Compound	Space group	System	Theory	Atomic volume [Å^3/atom]	expt.
Li7Ag5Se6	P-4m2	-	DFT (r2SCAN)	19.4	-
BaLa2PtO5	P4/mbm	-	DFT-PBE	16.0	volume = 15.73 Å³/atom (diffraction)
Li3FeSiO5	P1	-	r2SCAN+U	8.0	-
Rb2Zn3SiP4	C222	-	LAK	23.1	-
KPt2Be	R-3m	-	r2SCAN+rVV10	23.2	-
Ta5C3Sb	P-3m1	non-spin-polarized	r2SCAN+rVV10	14.6	-
Cs2CaP2O7	Cm	-	DFT (r2SCAN)	16.6	-
BaAc2Ge2O8	R-3m	-	DFT (r2SCAN)	14.8	-
Cs2BeTe2	Ibam	-	r2SCAN+rVV10	39.1	-
NaLi3Ba	Cm	-	DFT (r2SCAN)	34.0	-
Mn3NiSi4	R3	non-spin-polarized	DFT (r2SCAN)	11.1	-
PbO2	Fm-3m	-	DFT-PBE	13.2	PbO2 (P42/mnm): volume = 13.87 Å³/atom (diffraction)
Cs2CuO3	C2/c	-	DFT (r2SCAN)	24.3	-
SiP2O7	P21/c	-	DFT (r2SCAN)	9.4	SiP2O7 (P63): volume = 11.48 Å³/atom (diffraction)
pyrite-type SiP2	-	-	DFT (r2SCAN)	15.6	volume = 15.36 Å³/atom (diffraction)
La2NiBi	Pnma	-	r2SCAN+rVV10	28.7	-
La2Co3Si5	Ibam	non-spin-polarized	DFT (r2SCAN)	16.0	-
K2W4O13	Fmm2	-	r2SCAN+U	13.0	-
AcRhTe	P213	-	r2SCAN+rVV10	27.1	-
Li2V2O5(SO4)	Cc	-	r2SCAN+U	13.0	-
CoNiAs2	P-3m1	-	DFT (r2SCAN)	13.8	-
MgAu3Ga2	P-3m1	-	DFT-PBE	17.9	-
MnCoGe2	P21	-	DFT (r2SCAN)	13.0	-
Tl2Ra2O5	Cc	-	DFT-PBE	19.9	-
TiFe4B8	Imm2	-	DFT (r2SCAN)	8.2	-
MnGaAl	I4/mmm	-	DFT (r2SCAN)	15.0	-
Li3Ni2Cr3S8	P-3m1	-	r2SCAN+rVV10	15.0	-
pyrite-type RhS2	-	-	DFT-PBE	15.8	volume = 14.52 Å³/atom (diffraction)
CoPdH2	R-3m	-	DFT (r2SCAN)	8.3	-
LaScAs	I4/mmm	-	DFT-PBE	25.2	-
NaCuFe2S4	I-4	-	DFT (r2SCAN)	20.1	-
Ba(NH2)2	I4mm	-	DFT (r2SCAN)	11.5	-